Computed values

- Ti8Ni [I4/mmm]: SOGGA calculated band-gap energy 0.00 eV
- cadmium titanium oxide CdTiO<sub>3</sub> [Pna2<sub>1</sub>, no. 33], (010) biaxial strain, ε<sub>∥</sub> = -2.25%, ε<sub>⊥</sub> = 0: PBEsol calculated band-gap energy 2.28 eV; vs experimental value: unstrained CdTiO3 (Pnma): band gap = 2.8 eV (powder, diffuse reflectance)
- LiPtPd<sub>2</sub> intermetallic [P4/mmm, no. 123]: r2SCAN calculated band-gap energy 0.00 eV
- MgSc<sub>2</sub>SiN<sub>4</sub> [I-42m, no. 121]: PBEsol calculated band-gap energy 2.44 eV
- barium gold aluminum arsenide Ba<sub>2</sub>Au<sub>3</sub>Al<sub>4</sub>As [P-4m2, no. 115]: r2SCAN+SOC calculated band-gap energy 0.00 eV
- Pb<sub>2</sub>SiO<sub>4</sub> [Pnma, no. 62], at 5 GPa: HSE06 calculated band-gap energy 4.16 eV
- SnCl<sub>2</sub>F [I4/mmm, no. 139]: evGW@r2SCAN calculated band-gap energy 3.90 eV
- C<sub>6</sub>H<sub>14</sub>P<sub>4</sub>O<sub>4</sub>Te<sub>2</sub> [P-1, no. 2], biaxially strained by -1.2% in the (001) plane: rVV10 calculated band-gap energy 0.51 eV
- Cd<sub>7</sub>Cu intermetallic [Cmmm, no. 65]: PBEsol calculated band-gap energy 0.00 eV
- GaSbSe<sub>2</sub>Te [P3m1, no. 156]: HSE12 calculated band-gap energy 0.00 eV
- zirconium boride Zr<sub>2</sub>B<sub>3</sub> [Cmcm, no. 63], +1% [001] uniaxial strain: HISS calculated band-gap energy 0.00 eV
- ZrNb2ReS8 [P3m1]: rev-vdW-DF2 calculated band-gap energy 0.00 eV
- Ga<sub>6</sub>AlN<sub>3</sub>Sb<sub>4</sub> [R3m, no. 160]: SCAN+rVV10 calculated band-gap energy 0.00 eV
- Ti2VSn [P42/mmc]: HSE06 calculated band-gap energy 0.00 eV
- VGaF3 [Pm-3m]: r2SCAN calculated band-gap energy 0.38 eV
- C6H16O4P2 [P-1]: DD-RSH-CAM calculated band-gap energy 6.51 eV
- SrLa<sub>2</sub>Ag<sub>3</sub>Au<sub>3</sub> intermetallic [P-62m, no. 189]: r2SCAN calculated band-gap energy 0.00 eV
- TiMnPdCd [Pmmm], -1.5% biaxial strain in the (010) plane: MS0 (remark: doubtful) calculated band-gap energy 0.00 eV
- MnGa<sub>4</sub> intermetallic [Im-3m, no. 229]: HISS (remark: not the ground state) calculated band-gap energy 0.00 eV; vs experimental value: band gap = 0 eV (a metal, no gap)
- β-Li<sub>3</sub>N [P6<sub>3</sub>/mmc, no. 194]: RS-DDH calculated band-gap energy 2.60 eV; vs experimental value: Li3N (P6/mmm): band gap = 2.2 eV (300 K)
- hafnium tungsten vanadium silicide HfWV<sub>2</sub>Si<sub>4</sub> [Pmm2, no. 25]: HSE06 calculated band-gap energy 0.00 eV
- Al<sub>3</sub>B<sub>2</sub>As<sub>5</sub> [I-4m2, no. 119]: HSE06 calculated band-gap energy 1.27 eV
- GeSn<sub>8</sub>C<sub>3</sub> [P3m1, no. 156]: HSE06 calculated band-gap energy 0.00 eV
- C<sub>8</sub>H<sub>10</sub> [P2<sub>1</sub>/c, no. 14], at 2 GPa: revTPSS calculated band-gap energy 4.25 eV
- Pb<sub>4</sub>Cd<sub>2</sub>Se<sub>3</sub>Te<sub>3</sub> [Cm, no. 8]: PBEsol calculated band-gap energy 0.29 eV
- BaSrSbI [R3m]: rev-vdW-DF2 calculated band-gap energy 1.33 eV
- Pd<sub>5</sub>Ni intermetallic [C2/m, no. 12], in the unit cell of Pd<sub>5</sub>Au: HSE06 calculated band-gap energy 0.00 eV
- Sr<sub>2</sub>GeO<sub>2</sub>S<sub>2</sub> [C2/m, no. 12]: HSE06 calculated band-gap energy 3.36 eV
- cadmium tin telluride CdSn<sub>5</sub>Te<sub>6</sub> [C2/m, no. 12], biaxially strained by +1% in the (001) plane: HSE06 calculated band-gap energy 0.00 eV
- Ta<sub>2</sub>Nb<sub>3</sub> intermetallic [I4/mmm, no. 139]: HSEsol calculated band-gap energy 0.00 eV
- cobalt silver antimonide Co<sub>2</sub>AgSb<sub>4</sub> [R-3m, no. 166]: r2SCAN calculated band-gap energy 0.00 eV
- tungsten thallium fluoride WTlF<sub>6</sub> [R-3, no. 148]: LDA calculated band-gap energy 0.00 eV